At the PET-OMAD-S (machine-learned potential) level, monoclinic Ga2AlInN2As2 in No. 6 shows a cell volume per atom of 17.1 Å^3/atom. According to r2SCAN0, triclinic Cd2Mg3ZnTe6 in No. 1 has a theoretical band-gap energy of 3.39 eV. At the SevenNet-0 (machine-learned potential) level, ZrNbAlC in P-6m2 shows a bulk modulus of 140 GPa. At the MACE-MPA-0 (machine-learned potential) level, triclinic BeAg2SnTe3Se in No. 1 shows a cell volume per atom of 29.4 Å^3/atom. Experimentally, Rh (Fm-3m) at ambient pressure has a band gap of 0 eV (a metal, no gap). According to PBEsol+DMFT, hcp rhodium (under an applied pressure of 8 GPa) has a theoretical band-gap energy of 0.00 eV. According to PBEsol, Heusler TiRu2Al in No. 225 has a cell volume per atom of 13.7 Å^3/atom. At the vdW-DF3-opt2 level, trigonal Ga2Al2AsSb3 in No. 156 shows a formation enthalpy of -0.17 eV/atom. According to r2SCAN, orthorhombic ordered PbSe0.5Te0.5 in No. 25 (uniaxial strain ε = +0.8% along [010]) (remark: without LO-TO splitting) has a top zone-centre optical mode of 94 cm^-1. According to r2SCAN, LaRhSi3 in I4mm has a cell volume per atom of 18.0 Å^3/atom. At the HSE06 level, tetragonal Sr2K2NiO2Se2 in No. 139 shows a largest local magnetic moment (spin contribution) of 1.751 Bohr magnetons. According to r2SCAN, rhombohedral InGaNAs in No. 160 ((0001) in-plane biaxial strain of -3%) has a lowest optical phonon frequency at Γ (imaginary shown as negative) of 32.00 cm^-1. According to PBEsol, tetragonal MgAgZn2 in No. 123 (at the lattice parameters of MgPdZn2) has a lowest optical phonon frequency at Γ (imaginary shown as negative) of 121.2 cm^-1. At the HSE06 level, rhombohedral Ba2HgO3 in No. 166 shows a theoretical lowest direct bandgap of 3.508 eV. According to PET-OMat-S (machine-learned potential), RuCoAl in Cmcm (+0.8% biaxial strain in the (001) plane) has a cell volume per atom of 13.2 Å^3/atom. At the PBEsol level, rhombohedral Al4BAs5 in No. 160 shows a lowest optical phonon frequency at Γ (imaginary shown as negative) of 49.35 cm^-1. In the lab, La2O2S (P-3m1) shows a formation enthalpy of -1724 kJ/mol, or -3.573 eV/atom (powder, average of compiled experimental values). According to MACE-MPA-0 (machine-learned potential), orthorhombic lanthanum oxysulfide in No. 58 (remark: doubtful) has a formation enthalpy of -3.21 eV/atom. According to PBEsol, rhombohedral Ag3NbSe3Te in No. 160 has a theoretical band-gap energy of 1.23 eV. According to r2SCAN, TiRhGe in P63/mmc has a density of states N(E) averaged over approximately E_F ± 0.2 eV of 0.591 states/eV per atom, a direction-averaged Drude plasma frequency of 5.816 eV, an intraband plasma frequency ω_p (E ∥ ab) of 4.098 eV, a ħω_p,c of 8.239 eV, a direction-averaged ρλ of 8.634 10⁻¹⁶ Ω m² and a basal-plane ρλ of 17.31 10⁻¹⁶ Ω m². According to DSH+SOC, orthorhombic Ga2TaAsO8 in No. 65 ((010) in-plane biaxial strain of -2.4%) has a theoretical lowest direct bandgap of 4.634 eV. At the BEEF-vdW level, tetragonal Cs2CaH2F2 in No. 139 shows a C13 of 8.49 GPa, a C33 of 27.93 GPa, a C44 of 7.86 GPa, a Hill-averaged Poisson ratio of 0.248, a longitudinal wave velocity of the polycrystalline aggregate of 3.287 km/s and an isotropic aggregate V_S of 1.903 km/s. At the HSEsol level, cubic MoNi2 in No. 227 (at the lattice parameters of NbNi2) shows a theoretical band-gap energy of 0.00 eV. According to r2SCAN, orthorhombic SrPd2Al in No. 59 has a λ_ep of 0.213 and a mean free path l_e of conduction electrons at 300 K of 16.35 nm. At the HISS level, cubic Li2PtSn in No. 216 shows a theoretical band-gap energy of 0.00 eV. Experimentally, unstrained AlAs (zincblende, F-43m) has a smallest direct gap of 3.03 eV (300 K, excitonic gap, high impurity content, photoluminescence). At the HSE06 level, zinc-blende AlAs in F-43m (+1.5% biaxial strain in the (110) plane, other dimensions held) shows a theoretical lowest direct bandgap of 2.548 eV. At the r2SCAN level, Ca2AuP in R3m shows a theoretical lowest direct bandgap of 0.775 eV. At the MS-B86bl level, hexagonal Hf2InN in No. 194 ((11-20) in-plane biaxial strain of +2%) shows a theoretical band-gap energy of 0.00 eV. According to r2SCAN, cubic ordered Ti0.5Hf0.5Zn2 in No. 216 has a mass density of 8.732 g/cm3, a mean NN distance of 2.685 Å, an a-axis length of 7.186 Å and an avg. NN distance at the Hf site (16 neighbors) of 3.013 Å. At the optB88-vdW level, rhombohedral Sc2PbSnO6 in No. 146 ((0001) in-plane biaxial strain of +1%) shows an E_strain of 2.210 meV atom⁻¹ and a mean in-plane stress (negative in compression) of 2.860 GPa. At the PBEsol level, rhombohedral Nb2NiAl3 in No. 166 shows a cell volume per atom of 14.6 Å^3/atom. At the r2SCAN+D3(BJ)-ATM level, tetragonal Li2CdI4 in No. 111 ((001) in-plane biaxial strain of +2.4%) shows a static ε_r of 5.6. According to PBEsol, BaIn2O4 in P6322 has a frequency of the highest optical mode at Γ in the computed cell of 812.7 cm^-1. According to DD-r2SCANH, trigonal Hg2Zn4S3Se3 in No. 156 (uniaxial [0001] strain of +2%, laterally clamped) has a theoretical lowest direct bandgap of 1.631 eV.